Calculated properties

| formula | symmetry | system | experimental value | theory | remark | result |
|---|---|---|---|---|---|---|
| PbTi₂SnO₆ | P4/mmm, tetragonal | - | - | DFT (PBEsol) | without LO-TO splitting | highest Γ-point phonon frequency 710 cm^-1 |
| LiScF₄ | R3̄m, rhombohedral | at 2.5 GPa | - | DFT (PBE) | - | average volume per atom 11 Å^3/atom |
| ZnSnO₂ | P2₁/m, monoclinic | - | - | HSE06@PBE | - | computed band gap 2.0 eV |
| AlSn₂N | P6₃/mmc, hexagonal | - | - | WC | doubtful: the k-mesh, or the interpolation on it, may be too coarse | DOS near EF (about ±0.2 eV) 0.425 states/eV per atom |
| Cd2CuO3 | Immm | - | - | DFT (PBEsol) | - | longest Cu–neighbour distance in the first coordination sphere 1.938 angstrom |
| Nb₂CAs MAX phase | - | - | band gap 0 eV (a metal, no gap) | r2SCAN meta-GGA | - | computed band gap 0.0 eV |
| PdAuSn₈ | C222, orthorhombic | - | - | PET-OMAD-S (machine-learned potential) | - | average volume per atom 24 Å^3/atom |
| Au₂P₃ | C2/m, monoclinic | - | formation enthalpy -23.3 kcal/mol (298 K) | r2SCAN meta-GGA | - | ΔHf -0.2 eV per atom |